[GGA-PBEsol] Pb2SSe [Pmn21], (100) surface, 4.3 Å film: theoretical VBM–CBM gap = 1.58 eV; vs measured: bulk PbS0.5Se0.5 (alloy, Fm-3m): band gap = 0.33 eV (300 K)
[LDA] monoclinic ordered Ga0.6Al0.4As0.2Sb0.8 [Cm, #8] (remark: doubtful: it includes the strain energy of another functional's geometry): E_form = -0.19 eV atom⁻¹
[r²SCAN] diamond cubic Si [Fd-3m, #227], (110) face, 17.4-Å-thick slab passivated with hydrogen (remark: doubtful: it includes the strain energy of another functional's geometry): surface formation energy with respect to the bulk and H2 molecules = 0.151 J/m²
[HSE] rhombohedral ordered In0.5Al0.5As0.5Sb0.5 [R3m, #160]: theoretical widest band gap in the vicinity of the Fermi level = 0.886 eV, theoretical highest occupied to lowest unoccupied eigenvalue gap = 0.886 eV
[PBE+D3] trigonal MgSiN2 [P3m1, #156]: average volume per atom = 11.0 Å3/atom
[AM05] cubic CoCu3 [Pm-3m, #221] (remark: doubtful: it includes the strain energy of another functional's geometry): E_form = 0.23 eV atom⁻¹
[GGA-PBEsol] rock-salt SrSe: low-frequency dielectric constant = 11.5; vs measured: static permittivity = 8.5
[LDA] NiFe [R-3m], (10-10) surface, 5.1 Å film: theoretical VBM–CBM gap = 0.00 eV
[LDA] 3R-MoSSe [R3m, #160], freestanding sheet, N = 2 layers (remark: doubtful): ionization energy = 5.85 eV
[r²SCAN] CsTlO [P-1]: low-frequency dielectric constant = 10.9
[GGA-PBEsol] B2 RuTi, (110) face, t_film = 4.4 Å: near-Fermi-level density of states (DOS, window half-width ≈ 0.2 eV) = 0.791 states/eV per atom
[PET-OMAD-S (machine-learned potential)] monoclinic SnSi2CGe2 [Cm, #8]: bulk elastic modulus = 88 GPa
[GGA-PBEsol] SiC [Cm], (010) surface, 4.3 Å film: mean nearest-neighbour (NN) spacing = 1.705 angstrom, film thickness (nucleus to nucleus) = 3.800 angstrom, separation of the closest pair of atoms = 1.483 angstrom
[GGA-PBEsol] zinc-blende GaP [F-43m], (110) surface, 15.6 Å film (remark: doubtful: it includes the strain energy of another functional's geometry): γ_surf = 0.91 J/m²; vs measured: surface energy = 1.5 J/m² (single crystal, (110) face, indentation bend fracture)
[AM05] wurtzite BAs [P6_3mc, #186] (remark: doubtful): average ε_∞ = 9.623, isotropically averaged refractive index n(λ → ∞) = 3.102; vs measured: BAs (zincblende, F-43m): refractive index = 3.29 (298 K)
[optB88-vdW] triclinic SnP2O7 [P-1, #2]: theoretical widest band gap in the vicinity of the Fermi level = 3.852 eV, theoretical highest occupied to lowest unoccupied eigenvalue gap = 3.852 eV
[PBE+D3(BJ)] trigonal ordered In0.25Ga0.75Se [P3m1, #156], neutral Se-site vacancy (site 4 of 4), 32-site supercell: theoretical widest band gap in the vicinity of the Fermi level = 0.471 eV, theoretical highest occupied to lowest unoccupied eigenvalue gap = 0.471 eV
[PBE+D3(BJ)] orthorhombic TaW3Se8 [Pmm2, #25], neutral W-site vacancy (site 3 of 3), 24-site supercell: near-Fermi-level density of states (DOS, window half-width ≈ 0.4 eV) = 0.278 states/eV per atom
[SevenNet-l3i5 (machine-learned potential)] monoclinic TiSnGe4O12 [C2, #5]: average volume per atom = 13.7 Å3/atom
[SevenNet-l3i5 (machine-learned potential)] orthorhombic PdNiSi2 [Pmn2_1, #31]: average volume per atom = 13.7 Å3/atom
[GGA-PBE] orthorhombic GeSe2 [Fdd2, #43], (100) face, t_film = 12.8 Å: γ_surf = 0.25 J/m²
[GGA-PBEsol] AgAlTe2 [P3m1], (11-20) surface, 4.4 Å film: theoretical direct band gap = 2.402 eV; vs measured: bulk AgAlTe2 (I-42d): band gap = 2.27 eV (300 K, room-temperature measurement quoted from Tell et al.)
[PBE+D3(BJ)] GeScSbSe4 [R3m], sheet, 1 layer (remark: doubtful: the gap is so narrow that the bands may be crossed or inverted): theoretical VBM–CBM gap = 0.10 eV
[revPBE] cubic Cs2NaYF6 [Fm-3m, #225], S at the F position, 16.7% S substitution: total spin magnetic moment of the cell = 1 μ_B, largest atomic spin magnetic moment = 0.902 μ_B
[GGA-PBEsol] Zn4SeS3 [P-43m], Fe substituting for Zn, 1 in 16: substitution energy E_sub = 1.62 eV
[GGA-PBE] rhombohedral Ag2Al5 [R-3m, #166] (remark: doubtful): near-Fermi-level density of states (DOS, window half-width ≈ 0.4 eV) = 0.357 states/eV per atom
[GGA-PBE] Bi3SbSe6, neutral Se-site vacancy (site 3 of 6) in a sheet, 20-site supercell: ionization energy = 4.92 eV
[r2SCAN+SOC] TaWMo2 [Cmm2]: near-Fermi-level density of states (DOS, window half-width ≈ 0.2 eV) = 0.413 states/eV per atom, ⟨v_F⟩ = 6.864 10⁵ m/s
[GGA-PBE] NiW, (110) slab, thickness ≈ 9 Å, Mn substituted for the outermost W: theoretical VBM–CBM gap = 0.00 eV
[LDA] orthorhombic In2AlAs2Sb [Imm2, #44], (010) face, t_film = 8.6 Å: ionization energy = 4.87 eV
[GGA-PBEsol] tetragonal Fe2CoPd [P4/mmm, #123], Ga at the Fe position, 1 of 16 replaced: substitution energy E_sub = -1.06 eV
[r²SCAN] orthorhombic WGeSi [Cmmm, #65], (010) face, t_film = 12.1 Å: E_vac − E_F = 4.39 eV